According to r2SCAN, Al1 Cd1 Ga1 Se3 Te1 (P1) has a volume per atom of 27.8 A^3/atom.
According to rev-vdW-DF2, lanthanum sulfide iodide (R-3m) has a mass density of 4.731 g/cc, an average nearest-neighbor distance of 3.008 Å, a unit-cell edge length a of 4.709 Å, a c lattice constant of 32.67 Å and a mean La-site bond distance (CN = 4) of 2.839 Å. When LaSI (orthorhombic, Pbca) is measured, the density is 5.18 g/cm³ (X-ray density).
At the PET-MAD-S 1.6 (machine-learned potential) level, Pb2SrCaS4 (P2/m) shows an arithmetic mean of the Voigt and Reuss shear moduli of 33.14 GPa, an E_VRH of 82.71 GPa, a polycrystalline Poisson's ratio ν (Hill average) of 0.248, an isotropic aggregate V_P of 4.316 km s⁻¹, a transverse acoustic velocity v_T in polycrystalline form of 2.499 km s⁻¹ and a θ_D^el of 278.0 K.
According to rMS-RPBEl, Ag2 Ca3 Sn1 (P4/mmm) (at the lattice parameters of Ca3Ag2Ga) has a density of electronic states g(E) within roughly 0.2 eV on either side of the Fermi level of 0.510 states/eV per atom.
At the LDA level, Co2 Mg1 Ta1 (Fm-3m) (remark: doubtful) shows an E_f of -0.17 eV atom⁻¹.
According to SCAN+rVV10, Ga2 Mg1 Pt4 Zr1 (Amm2) (ε_biax = +2% in the (001) plane) has a density of electronic states g(E) within roughly 0.2 eV on either side of the Fermi level of 0.340 states/eV per atom.
According to PBEsol, C5 Ti2 W1 Zr2 (R-3m) has a volume per atom of 11.0 A^3/atom.
At the MACE-MPA-0 (machine-learned potential) level, Lu2 Nb1 O7 Ti1 (Cm) (remark: without LO-TO splitting) shows a highest phonon wavenumber at q = 0 (without LO–TO splitting) of 648 1/cm.
According to HSE06, pyrochlore indium disilicate has a unit-cell edge length a of 9.418 Å, a mass density of 6.325 g/cc, an average nearest-neighbor distance of 1.861 Å, a smallest first-neighbour distance of silicon of 1.795 Å and a distance from Si to its farthest first-shell neighbor of 1.795 Å. Measurements on it find a = 9.413 Å (powder, X-ray diffraction). Measurements on In2Si2O7 (C2/m) find a density of 5112 kg/m³.
At the HSE06+D3 level, C7H8N4S (P21) (ε_biax = -1% in the (001) plane) shows a unit-cell edge length a of 4.368 Å, a cell parameter along the b axis of 5.260 Å, a c lattice constant of 17.49 Å, a mass density of 1.493 g/cc, an average nearest-neighbor distance of 1.188 Å and a smallest first-neighbour distance of hydrogen of 1.024 Å.
At the PBEsol level, Np2S5 (P42/nmc) (remark: doubtful: the k-mesh, or the interpolation on it, may be too coarse) shows a maximum atom-resolved spin moment of 2.956 μ_B.
At the PET-OMat-S (machine-learned potential) level, RuCo5 (P-62m) shows an E_f of 0.09 eV atom⁻¹.
According to SOGGA, Cs2 H6 Pd1 (Fm-3m) has an E_f of -0.27 eV atom⁻¹.
According to HSE06, GeCu2O4 (C2/c) has a computed lowest direct bandgap of 3.856 eV and a maximum atom-resolved spin moment of 0.738 μ_B. Experimentally, GeCu2O4 (I41/amd) has an ordered moment of 0.89 μB (for Cu, roughly, at 2 K, by neutron diffraction, on a powder).
At the PBEsol level, Ba2 Mo1 Nb1 O6 (Fm-3m) (at 20 GPa) (remark: not the ground state) shows a maximum atom-resolved spin moment of 0.003 μ_B.
At the WC level, Mo2 Ru1 Ti2 (I4/mmm) (uniaxial strain ∥ [100]: +2.4%) shows a density of electronic states g(E) within roughly 0.2 eV on either side of the Fermi level of 0.515 states/eV per atom.
At the PET-OMat-S (machine-learned potential) level, Ge2Si2C (Imm2) (-1.2% biaxial strain in the (100) plane) shows a volume per atom of 17.0 A^3/atom.
At the HSE06 level, ordered In0.25Al0.75P0.5Sb0.25As0.25 (Cm) (ε_biax = -1% in the (100) plane) shows a unit-cell edge length a of 13.59 Å, a cell parameter along the b axis of 4.057 Å, a c lattice constant of 7.046 Å, a mass density of 3.942 g/cc, an average nearest-neighbor distance of 2.426 Å and a smallest first-neighbour distance of arsenic of 2.434 Å.
According to PET-OMat-S (machine-learned potential), Al5 Cu4 Ir1 (P4/mmm) (remark: doubtful: it relaxed to a cell whose proportions differ from the given one's by over 8%) has an E_f of -0.33 eV atom⁻¹.
At the PBEsol level, Ag2 Al1 Ba1 Mg1 (I-4m2) shows a C33 of 61.61 GPa, a C44 of 23.17 GPa, a polycrystalline Poisson's ratio ν (Hill average) of 0.365, an isotropic aggregate V_P of 3.512 km s⁻¹, a transverse acoustic velocity v_T in polycrystalline form of 1.621 km s⁻¹ and a θ_D^el of 188.1 K.
At the r²SCAN+rVV10+SOC level, C4H10F4PbS2 (P21/c) shows a computed E_g of 2.98 eV.
According to MACE-MPA-0 (machine-learned potential), Ag1 Cu2 O4 (Imma) has a volume per atom of 13.1 A^3/atom.
At the PBEsol level, silver aluminum telluride (Pna21) shows a hole effective mass (harmonic mean over directions) of 0.280 m_e, an arithmetic mean of the Voigt and Reuss shear moduli of 17.16 GPa, an E_VRH of 46.14 GPa, a polycrystalline Poisson's ratio ν (Hill average) of 0.344 and an isotropic aggregate V_P of 3.653 km s⁻¹.
According to PBEsol, ordered Mg0.5Cd0.5S (P3m1) (at the lattice parameters of MgZnS2) has an average nearest-neighbor distance of 2.366 Å and a mean Cd-site bond distance (CN = 4) of 2.425 Å.
According to PBEsol, Cd3 S2 Te1 (Cm) (ε_biax = +4.5% in the (001) plane) has a m_e* of 0.08 m_e.
According to LDA, In2 Nb3 Zn1 (P4/mmm) (at the lattice parameters of Zr3ZnIn2) (remark: doubtful) has a density of electronic states g(E) within roughly 0.2 eV on either side of the Fermi level of 0.496 states/eV per atom.
According to HSE06, Co4 Cu2 Ni1 Rh1 (P4/mmm) (at the lattice parameters of Ir2RhCo4Ni) has a density of electronic states g(E) within roughly 0.2 eV on either side of the Fermi level of 0.338 states/eV per atom, a DOS spin polarization near E_F of -33.29 % and a maximum atom-resolved spin moment of 2.190 μ_B.
According to r2SCAN, Bi1 Li6 O8 Ta1 (Fmm2) (uniaxial strain ∥ [010]: -1%) (remark: doubtful) has a hole effective mass (harmonic mean over directions) of 2.641 m_e.
According to HSE06, Na4LiI5 (R-3m) has a computed E_g of 4.70 eV.
At the SOGGA level, Ga4NP2As (Cm) (+3% uniaxial strain along [001], other dimensions held) shows a strain-induced change in total energy of 8.493 meV per atom and an applied uniaxial stress (σ > 0 for tension) of 4.983 GPa.
At the r2SCAN level, Hf2CrNi (P4/mmm) (on the lattice of Hf2CrPt) shows a C12 of 65.30 GPa, a C13 of 90.31 GPa, a C33 of 127.8 GPa, a C44 of 52.30 GPa, a maximum atom-resolved spin moment of 2.123 μ_B and a polycrystalline Poisson's ratio ν (Hill average) of 0.328.
At the GW (G0W0 from HSE06) level, Ag1 Ga1 Mg2 O3 Se1 (Cm) shows a computed lowest direct bandgap of 2.889 eV.